DFT results

crystal, space group, functional, result, observed
B20 CoSi, P2₁3, GGA-PBEsol, shear modulus (Hill average) 128.3 GPa; Young's modulus (Hill average) 327.1 GPa; elastic constant C11 408.2 GPa; elastic constant C12 159.1 GPa; elastic constant C44 130.8 GPa; Poisson's ratio (Hill average) 0.275, "C11 = 354.3 GPa (single crystal, 6.5 K, sound velocities), C12 = 131.3 GPa (single crystal, 300 K), C44 = 115.9 GPa (single crystal, 300 K)"
In₂AlP₂As, P3m1, GFN1-xTB (tight binding), shear modulus (Hill average) 21.60 GPa; Young's modulus (Hill average) 58.11 GPa; elastic constant C11 96.32 GPa; elastic constant C12 48.11 GPa; elastic constant C13 41.72 GPa; elastic constant C33 107.2 GPa, -
Hf3Co3Ge2Si, P-6, PET-OMat-S (machine-learned potential), shear modulus (Hill average) 78.40 GPa; Young's modulus (Hill average) 203.7 GPa; elastic constant C11 247.2 GPa; elastic constant C12 110.7 GPa; elastic constant C13 140.1 GPa; elastic constant C33 248.7 GPa, -
rock-salt SnS, -, r²SCAN, shear modulus (Hill average) 33.44 GPa; Young's modulus (Hill average) 84.46 GPa; elastic constant C11 145.2 GPa; elastic constant C12 16.50 GPa; elastic constant C44 20.89 GPa; Poisson's ratio (Hill average) 0.263, "SnS (Pnma): shear modulus = 23.1 GPa (at room temperature, from the speeds of sound, on a sintered polycrystal), Young's modulus = 39.6 GPa (ultrasonic pulse echo), Poisson's ratio = 0.37 (ultrasonic pulse echo)"
zinc-blende ScN, F-43m, GGA-PBE, shear modulus (Hill average) 45.45 GPa; Young's modulus (Hill average) 123.0 GPa; elastic constant C11 171.1 GPa; elastic constant C12 123.7 GPa; elastic constant C44 70.18 GPa, -
rock-salt AlP, -, PET-MAD-S 1.6 (machine-learned potential), shear modulus (Hill average) 65.23 GPa; Young's modulus (Hill average) 162.1 GPa; elastic constant C11 200.5 GPa; elastic constant C12 56.88 GPa; elastic constant C44 61.16 GPa, -
Eu₂STe, P4/mmm, PET-OMat-S (machine-learned potential), shear modulus (Hill average) 27.87 GPa; Young's modulus (Hill average) 68.06 GPa; elastic constant C11 76.43 GPa; elastic constant C12 36.24 GPa; elastic constant C13 9.21 GPa; elastic constant C33 103.8 GPa, -
K₄As₃, Cmcm, PET-OMat-S (machine-learned potential), shear modulus (Hill average) 10.33 GPa; Young's modulus (Hill average) 25.52 GPa; Poisson's ratio (Hill average) 0.236; longitudinal speed of sound in a polycrystal 3.360 km/s; transverse speed of sound in a polycrystal 1.976 km/s; elastic Debye temperature 200.9 K, -
AlInO3, R-3c, SevenNet-0 (machine-learned potential), shear modulus (Hill average) 59.76 GPa; Young's modulus (Hill average) 160.6 GPa; elastic constant C11 291.9 GPa; elastic constant C12 202.8 GPa; elastic constant C13 83.88 GPa; elastic constant C33 255.2 GPa, -
Ga₂AlAs₃, I-4m2, PET-OMAD-S+D3(BJ) (machine-learned potential), shear modulus (Hill average) 37.02 GPa; Young's modulus (Hill average) 94.43 GPa; Poisson's ratio (Hill average) 0.276; Vickers hardness (empirical estimate) 5.590 GPa; longitudinal speed of sound in a polycrystal 4.938 km/s; transverse speed of sound in a polycrystal 2.749 km/s, -
Ba₁₀P₅ClBr₄, R-3m, PET-OMat-S (machine-learned potential), shear modulus (Hill average) 14.69 GPa; Young's modulus (Hill average) 36.93 GPa; elastic constant C11 50.40 GPa; elastic constant C12 15.44 GPa; elastic constant C13 15.53 GPa; elastic constant C33 36.49 GPa, -
Cs₂PbCdBr₆, P4/mmm, PET-OMat-S (machine-learned potential), shear modulus (Hill average) 8.58 GPa; Young's modulus (Hill average) 22.52 GPa; elastic constant C11 41.59 GPa; elastic constant C12 8.24 GPa; elastic constant C13 9.70 GPa; elastic constant C33 41.88 GPa, -
Co₃Ti₂Si₄, P-3m1, MACE-MPA-0 (machine-learned potential), shear modulus (Hill average) 52.86 GPa; Young's modulus (Hill average) 142.4 GPa; elastic constant C11 221.8 GPa; elastic constant C12 125.3 GPa; elastic constant C13 119.3 GPa; elastic constant C33 222.9 GPa, -
GeHf₅N₈, Pm, PET-MAD-S 1.6 (machine-learned potential), shear modulus (Hill average) 39.41 GPa; Young's modulus (Hill average) 106.4 GPa; Poisson's ratio (Hill average) 0.350; longitudinal speed of sound in a polycrystal 4.510 km/s; transverse speed of sound in a polycrystal 2.167 km/s; elastic Debye temperature 292.7 K, -
HfSi₃C₂Ge₂, P3m1, PET-MAD-S 1.6 (machine-learned potential), shear modulus (Hill average) 51.94 GPa; Young's modulus (Hill average) 137.3 GPa; elastic constant C11 185.7 GPa; elastic constant C12 71.99 GPa; elastic constant C13 112.6 GPa; elastic constant C33 210.2 GPa, -
Rb₂IBr, P4/mmm, PBE+D3, shear modulus (Hill average) 6.88 GPa; Young's modulus (Hill average) 17.54 GPa; elastic constant C11 30.33 GPa; elastic constant C12 4.31 GPa; elastic constant C13 4.49 GPa, -